First-principles data

Q: What does r²SCAN+rVV10 give for NdBiOS2 (P4/nmm, No. 129)?
A: The atomic volume is 22.2 Å3/atom.

Task: estimate the DFT (r2SCAN) result for Y5In3 (P63/mcm).
Answer: atomic volume 29.4 Å3/atom

Q: What does r²SCANh give for HoNiBi (F-43m)?
A: The atomic volume is 21.8 Å3/atom.

Task: estimate the DFT (r2SCAN) result for Ba3(BO3)P (P6_3/mmc, No. 194).
Answer: atomic volume 22.4 Å3/atom
In the lab, it shows a volume of 22.13 Å³/atom (diffraction).

Task: estimate the r²SCAN+rVV10 result for La3AgSiS7 (P6_3, No. 173).
Answer: atomic volume 22.8 Å3/atom
As measured, La3AgSiS7 (P63) has a volume of 22.67 Å³/atom (293 K, diffraction).

Task: estimate the r²SCAN+U result for SrY7Mo8F48 (P-1, No. 2).
Answer: atomic volume 18.2 Å3/atom

Task: estimate the DFT (r2SCAN) result for vanadium aluminum carbide MAX phase.
Answer: atomic volume 11.8 Å3/atom

Task: estimate the DFT (r2SCAN) result for CePt2B (P6222).
Answer: atomic volume 17.3 Å3/atom
In experiments on it, the volume is 17.15 Å³/atom (diffraction).